Simulation summary

Within DFT-r2SCAN, La2Ru (Pnma, orthorhombic) (remark: metallic, and in good metals electrons carry most of the heat) is found to have a ratio of bulk to shear moduli (K/G) of 2.68, a speed of longitudinal sound waves of 3.07 km/s, a transverse sound velocity of 1.53 km/s, a Debye velocity of 1.72 km/s, a ΘD of 169 K and a minimal lattice thermal conductivity (k_min) of 0.37 W m⁻¹ K⁻¹. Ti6Co5Pt (Immm) was studied in DFT-r2SCAN, where its N(EF) including spin-orbit coupling equals 0.68 per eV per atom and its cohesive energy per atom with spin-orbit coupling (SOC) equals 5.18 eV per atom. Within r²SCAN+rVV10, C4H3N3 (Pc) is found to have a carbon 2p occupation number per atom of 2.6, a VBM-referenced center of mass of the occupied C 2p partial DOS of -4.82 eV, a hydrogen 1s occupation number per atom of 0.6, a VBM-referenced center of mass of the occupied H 1s partial DOS of -6.86 eV, a nitrogen 2p occupation number per atom of 3.6 and a VBM-referenced center of mass of the occupied N 2p partial DOS of -3.78 eV. Within DFT-r2SCAN, Rb2CuZnF6 (P4/mmm, tetragonal) is found to have a nearest-neighbour bond length d(Cu–F) of 2.00 Å, a nearest-neighbour bond length d(Zn–F) of 2.06 Å and a nearest-neighbour bond length d(Rb–F) of 2.87 Å. Within DFT-r2SCAN, Li2Cu2NpSe4 (C2/m, monoclinic) is found to have a V/N of 21.0 Å3/atom. V4Cr3Ga (P4/mmm, tetragonal) was studied in DFT-r2SCAN, where its TC equals 919 K, its TMF equals 1350 K, its Weiss constant θ equals -3070 K and its energy width of the spin-wave spectrum equals 701 meV. Ba4YCo3O12 (Cm) was studied in r²SCAN+U, where its electron effective mass along b equals 3.5 m0 and its electron effective mass along a equals 20 m0. Within DFT-r2SCAN, IrB3 (P63/mmc, hexagonal) is found to have a V/N of 8.5 Å3/atom. Ni3PdN (Cmmm) was studied in r²SCAN with spin–orbit coupling, where its orbital magnetic moment of palladium with spins along c equals 0.030 Bohr magnetons, its orbital magnetic moment of nitrogen with spins along c equals 0.001 Bohr magnetons, its μ_orb of Pd (spins ∥ a) equals 0.032 Bohr magnetons and its μ_orb of N (spins ∥ a) equals 0.002 Bohr magnetons. Within r²SCAN+rVV10, KLuGeS3 (P21/m, monoclinic) is found to have an absolute value of eQV_zz/h at the lutetium nucleus of 162 MHz, a highest nuclear quadrupole resonance frequency of lutetium of 32.4 MHz, a principal EFG component Vzz at the Ge site of -9.15 ×10²¹ V/m², an electric field gradient asymmetry η at the germanium nucleus of 0.23, an absolute value of eQV_zz/h at the germanium nucleus of 43.4 MHz and a highest nuclear quadrupole resonance frequency of germanium of 7.20 MHz. Within r²SCAN+rVV10, (NH4)4(HTeOF3)(HTeSO5F3)(SO4) (P1, triclinic) is found to have an energy above the convex hull of 0.0 meV atom⁻¹, an energy of cohesion of 3.72 eV per atom, a calculated density of 2.72 g/cm³ and a formation energy with SOC of -1.186 eV per atom. Measurements on GdAl2 (Fd-3m) find a C11 of 169.3 GPa (4 K, measured elastic constants), a C12 of 34.92 GPa (4 K, measured elastic constants) and a C44 of 64.61 GPa (4 K, measured elastic constants). GdAl2 (Fd-3m, cubic) was studied in DFT-r2SCAN, where its stiffness coefficient c11 equals 177 GPa, its stiffness coefficient c12 equals 33.8 GPa and its stiffness coefficient c44 equals 66.4 GPa. CsSmSnS3 (P21/m, monoclinic) was studied in DFT-HSE06 (remark: 4f levels left out), where its calculated Eg equals 1.76 eV. RbLiMo3O10 (Pnma, orthorhombic) was studied in DFT-r2SCAN, where its average electron effective mass equals 2.50 m0. CaPtSi (P213) was studied in DFT-r2SCAN, where its real part of the dielectric function at 633 nm equals 2.2 and its imaginary part of the dielectric function at 633 nm equals 25. Sr2PtAg3 (Cm, monoclinic) was studied in DFT-r2SCAN, where its stiffness coefficient c11 equals 85.4 GPa, its stiffness coefficient c12 equals 44.5 GPa, its stiffness coefficient c13 equals 43.2 GPa, its stiffness coefficient c22 equals 97.2 GPa, its stiffness coefficient c23 equals 53.7 GPa and its stiffness coefficient c33 equals 70.2 GPa.